Calculated properties

Formula & Space group & Case & Method & Remark & Result & observed \\
\hline
Mg2Ge2P3As & Pm & -3% uniaxial strain along [001] & GGA-PBEsol & - & strain energy 3.521 meV per atom; σ (uniaxial, tension positive) -1.529 GPa & - \\
Cu7Au2 & P-31m & - & SevenNet-l3i5 (machine-learned potential) & - & heat of formation 0.0 eV per atom & - \\
rhombohedral Zr$_5$C$_4$ & R$\bar{3}$m, #166 & - & MACE-MPA-0 (machine-learned potential) & - & Hill shear modulus 112.1 GPa; polycrystalline Young's modulus (Hill) 281.9 GPa; stiffness matrix element C11 410.1 GPa; stiffness matrix element C12 118.5 GPa; stiffness matrix element C13 99.59 GPa; stiffness matrix element C33 308.5 GPa & - \\
rhombohedral TaSeS & R3m, #160 & R3m configuration, 25% heteroatomic pairs & rev-vdW-DF2 & - & computed bandgap 0.0 eV & TaSeS (phase not stated): band gap 0 eV (a metal, no gap) \\
monoclinic C$_5$H$_{12}$N$_2$S & P2$_1$/c, #14 & - & HSE06+D3(BJ) & - & computed bandgap 5.1 eV & - \\
monoclinic K$_2$AgAuTe$_2$ & C2/m, #12 & - & r²SCAN+D3(BJ) & - & heat of formation -0.7 eV per atom & - \\
tetragonal PbMgSe$_2$ & P4/mmm, #123 & - & r²SCAN & - & V/N 26 Å^3/atom & - \\
tetragonal SbSO & I4/mmm, #139 & - & LAK & - & V/N 18 Å^3/atom & - \\
hexagonal Sc$_4$C$_2$SbAs & P$\bar{6}$m2, #187 & under biaxial strain of +0.5% in the (11$\bar{2}$0) plane & r²SCAN & - & near-Fermi-level density of states (DOS, window half-width ≈ 0.2 eV) 0.271 states/eV per atom; strain energy 0.316 meV per atom; mean in-plane stress σ$_∥$ (positive = tensile) 0.783 GPa & - \\
monoclinic CoRuCu$_{10}$ & Pm, #6 & - & r²SCAN & doubtful & V/N 12 Å^3/atom & - \\
monoclinic Cr$_2$Fe$_5$Pd$_3$ & P2/m, #10 & shear strain of +3.38% between the [001] and [010] directions & GGA-PBEsol & doubtful & near-Fermi-level density of states (DOS, window half-width ≈ 0.2 eV) 0.998 states/eV per atom; spin polarization near the Fermi level -20.41 %; max. atomic spin moment m$_s$ 2.858 μ_B; strain energy 3.547 meV per atom; shear stress 2.731 GPa & - \\
chalcopyrite magnesium silicon diphosphide & - & uniaxially strained by -4.5% along [110] & GGA-PBEsol & - & m$_h$* (harmonic average over directions) 0.439 m0; strain energy 10.26 meV per atom; σ (uniaxial, tension positive) -3.555 GPa & - \\
tetragonal Al$_5$Sn$_3$ & P4/mmm, #123 & - & optB88-vdW & - & heat of formation 0.2 eV per atom & - \\
tetragonal Ta$_7$Mo & P4/mmm, #123 & under biaxial strain of +1% in the (001) plane & optPBE-vdW & - & V/N 18 Å^3/atom & - \\
cubic Ca$_6$HfS$_8$ & Fm$\bar{3}$m, #225 & uniaxially strained by +3% along [111] & GGA-PBEsol & - & average electron effective mass 0.53 m0 & - \\
trigonal TiCo$_2$Si$_6$ & P$\bar{3}$m1, #164 & - & OFR2 & - & V/N 14 Å^3/atom & - \\
cubic Ba$_2$UCoS$_6$ & Fm$\bar{3}$m, #225 & - & N12-SX & - & max. atomic spin moment m$_s$ 0.695 μ_B & - \\
Hg6S5Se & P31m & - & r²SCAN & - & density 7.463 g/cm³; average nearest-neighbor distance 2.579 Å; unit-cell parameter a 7.325 Å; cell parameter along the c axis 6.909 Å; average nearest-neighbor distance at the 4-coordinate Hg site 2.591 Å & - \\
tetragonal YGe$_2$ & I4$_1$/amd, #141 & - & PET-OMat-S (machine-learned potential) & - & V/N 22 Å^3/atom & - \\
rhombohedral ordered Ca$_3$Mo$_{0.5}$W$_{0.5}$O$_6$ & R$\bar{3}$, #148 & uniaxially strained by +3% along [11$\bar{2}$0] & HSE & - & computed direct band gap 4.115 eV & - \\
monoclinic lithium vanadium disulfide & C2/m, #12 & - & PET-OMat-S (machine-learned potential) & - & V/N 15 Å^3/atom & LiVS2 (P-3m1): volume 15.19 Å³/atom (diffraction) \\
VCl3 & R-3 & - & r²SCAN+rVV10 & - & net magnetization 0.5 μ_B/atom & - \\
monoclinic Ga$_2$Al$_4$P$_3$As$_3$ & Cm, #8 & - & MACE-MPA-0 (machine-learned potential) & - & elastic-constant Debye temperature T$_D$ 397.5 K & - \\
monoclinic Ag$_2$HfSe$_3$ & C2/m, #12 & - & r²SCAN & - & unit-cell parameter a 19.98 Å; length of lattice vector b 3.931 Å; cell parameter along the c axis 7.286 Å; density 7.324 g/cm³; average nearest-neighbor distance 2.587 Å; angle β between the conventional lattice vectors a and c 90.67 ° & - \\